{"compound": "CuPdAs", "space_group": "P4/nmm, tetragonal", "method": "PBEsol", "lowest zone-centre optic mode frequency (negative when imaginary) [cm-1]": 52.85}
{"compound": "Sn4TiS4Se6", "space_group": "P3m1, trigonal", "system": "(0001) plane strained biaxially by +2.25%", "method": "rVV10", "lowest zone-centre optic mode frequency (negative when imaginary) [cm-1]": -87.32}
{"compound": "ScHfIrAg", "space_group": "F-43m, cubic", "method": "mBEEF", "volume [Å3/atom]": 17.9}
{"compound": "PtAl4", "space_group": "R-3m", "method": "SevenNet-l3i5 (machine-learned potential)", "isotropic shear modulus μ (Hill approximation) [GPa]": 20.13, "Hill Young's modulus E_H [GPa]": 56.52, "elastic constant C11 [GPa]": 116.9, "elastic constant C12 [GPa]": 84.19, "elastic constant C13 [GPa]": 81.83, "elastic constant C33 [GPa]": 161.1}
{"compound": "K2LiTlI4", "space_group": "P2/m, monoclinic", "method": "rSCAN", "remark": "doubtful: it includes the strain energy of another functional's geometry", "enthalpy of formation [eV/atom]": -1.44}
{"compound": "Ca4Al6O13", "space_group": "I-43m", "method": "r²SCAN", "volume [Å3/atom]": 14.8, "measured": "volume 15.12 Å³/atom (diffraction)"}
{"compound": "BaZnO2 (barium zincate)", "space_group": "Cmcm, orthorhombic", "method": "LDA", "volume [Å3/atom]": 14.8, "measured": "BaZnO2 (P3121): volume 17.00 Å³/atom (diffraction)"}
{"compound": "CaInSiH", "space_group": "P3m1", "system": "on the lattice of CaInGeH", "method": "PET-MAD-S 1.6 (machine-learned potential)", "remark": "without LO-TO splitting", "highest phonon wavenumber at q = 0 (without LO–TO splitting) [cm-1]": 1151}
{"compound": "SrGeSO6", "space_group": "P312, trigonal", "method": "r²SCAN", "volume [Å3/atom]": 11.7}
{"compound": "Cs2RbWO3F3", "space_group": "R3, rhombohedral", "method": "PBEsol", "Debye temperature from elastic constants [K]": 202.6}
{"compound": "ZnTe", "space_group": "F-43m", "method": "evGW0@PBEsol", "theoretical minimum direct band gap [eV]": 2.326, "measured": "band gap 2.26 eV (bulk)"}
{"compound": "CaMgAgAuCd", "space_group": "C2221, orthorhombic", "method": "PET-OMAD-S (machine-learned potential)", "volume [Å3/atom]": 22.2}
{"compound": "La2AsBi", "space_group": "R-3m, rhombohedral", "method": "optB86b-vdW", "volume [Å3/atom]": 32.4}
{"compound": "ordered Sn0.5Ge0.25Si0.25", "space_group": "C2, monoclinic", "method": "LDA", "volume [Å3/atom]": 26.2}
{"compound": "monoclinic nickel(II) tungstate", "system": "(100) plane strained biaxially by +3%", "method": "HSE06", "remark": "not the ground state", "net spin moment [μB per atom]": 0.33}
{"compound": "Cs2Ga2Bi2O", "space_group": "C2/m, monoclinic", "method": "SCAN+rVV10", "volume [Å3/atom]": 31.4}